Simulation summary

DFT (PBE) gives YBeI [P-3m1] a volume of 29 Å^3/atom. r2SCAN meta-GGA gives monoclinic BaZn2P2O8 [No. 14] a volume of 15 Å^3/atom. In experiments on BaZn2P2O8 (P21/c), the volume is 14.78 Å³/atom (diffraction). DFT (PBE) predicts that hexagonal titanium dihydride (TiH2) [No. 186] has a volume of 7 Å^3/atom. When TiH2 (Fm-3m) is measured, the volume is 7.42 Å³/atom (diffraction). r2SCAN meta-GGA predicts that orthorhombic AuNa2Sb [No. 63] has a volume of 26 Å^3/atom. Experiment gives AuNa2Sb (Cmcm) a volume of 25.62 Å³/atom (diffraction). r2SCAN meta-GGA predicts that NaCd2SbTe [P3m1] has a volume of 30 Å^3/atom. r2SCAN meta-GGA gives cubic Pd4H3 [No. 221] a volume of 10 Å^3/atom. r2SCAN meta-GGA gives hexagonal TaDyN2 [No. 194] a volume of 12 Å^3/atom. r²SCAN+U predicts that Li3CrF4 [P4/mmm] has a volume of 12 Å^3/atom. r2SCAN meta-GGA predicts that monoclinic Ga2GeS5 [No. 8] has a volume of 22 Å^3/atom. optB86b-vdW predicts that tetragonal Ba4Sb4I3 [No. 139] has a volume of 38 Å^3/atom. r²SCAN+rVV10 gives tetragonal gallium orthophosphate (GaPO4) [No. 82] a volume of 14 Å^3/atom. As measured, GaPO4 (P3121) has a volume of 12.60 Å³/atom (173 K, diffraction). r²SCAN+rVV10 predicts that orthorhombic CaTe3 [No. 63] has a volume of 31 Å^3/atom.